Calculations on TlMnO3 (R-3) with r2SCAN+U yield a volume per atom of 11.5 Å^3/atom. With r2SCAN, we obtain for Ti3Bi2La2O12 (Fmm2) a volume per atom of 12.8 Å^3/atom. Calculations on Lu2ScTe3 (R-3) with r2SCAN yield a volume per atom of 27.1 Å^3/atom. Calculations on V2Si2O9 (P-3m1) with PBE yield a volume per atom of 17.9 Å^3/atom. Calculations on InAu2Nd (Cmcm) (spin polarisation off) with PBE yield a volume per atom of 23.7 Å^3/atom. As measured, InAu2Nd (Fm-3m) has a volume of 21.71 Å³/atom (diffraction). With r2SCAN, we obtain for Sn2Ga2In2Mn6Mg (P6/mmm) a volume per atom of 17.8 Å^3/atom. With PBE, we obtain for IrAgF8 (P4212) a volume per atom of 22.3 Å^3/atom. With r2SCAN, we obtain for Li2NaCl3 (Cmc21) a volume per atom of 22.8 Å^3/atom. With PBE, we obtain for Sr2HfZrO6 (Fm-3m) a volume per atom of 14.4 Å^3/atom. With r2SCAN, we obtain for Ru3Ta (Fm-3m) a volume per atom of 15.2 Å^3/atom. Calculations on Ca2CoTeO6 (P21/c) with r2SCAN+U yield a volume per atom of 11.8 Å^3/atom. Calculations on InTi3B4 (P-6m2) with PBE yield a volume per atom of 11.3 Å^3/atom. Calculations on Cs3Bi2I6Cl3 (P-3m1) with PBE yield a volume per atom of 45.4 Å^3/atom. With r2SCAN+rVV10, we obtain for PbTl4Se3 (P4/ncc) a volume per atom of 28.8 Å^3/atom. With r2SCAN+U, we obtain for FeCl3 (Fddd) a volume per atom of 24.1 Å^3/atom. Experimentally, FeCl3 (R-3) has a volume of 23.04 Å³/atom (diffraction). With r2SCAN, we obtain for Sc2PdSi2 (P4/mbm) a volume per atom of 16.9 Å^3/atom. Calculations on Fe2CaSiO6 (C2) with r2SCAN+U yield a volume per atom of 11.5 Å^3/atom. Calculations on BeCO3 (P3121) with r2SCAN yield a volume per atom of 8.7 Å^3/atom. Calculations on Al4ZnCoNb (P4/mmm) (spin polarisation off) with r2SCAN yield a volume per atom of 14.9 Å^3/atom. Calculations on Pt3MgS4 (Pm-3n) (spin polarisation off) with r2SCAN yield a volume per atom of 17.7 Å^3/atom. With PBE, we obtain for Bi2WO6 (Aea2) a volume per atom of 14.6 Å^3/atom. In the lab, Bi2WO6 (Pca21) shows a volume of 13.55 Å³/atom (diffraction). With r2SCAN, we obtain for Sr2Ni3Sn3O12 (C2) a volume per atom of 14.2 Å^3/atom. With r2SCAN, we obtain for Cs3FeAuO4 (C2/c) a volume per atom of 22.2 Å^3/atom. Calculations on Pt3Zr3Sb4 (I-43d) with r2SCAN yield a volume per atom of 21.1 Å^3/atom.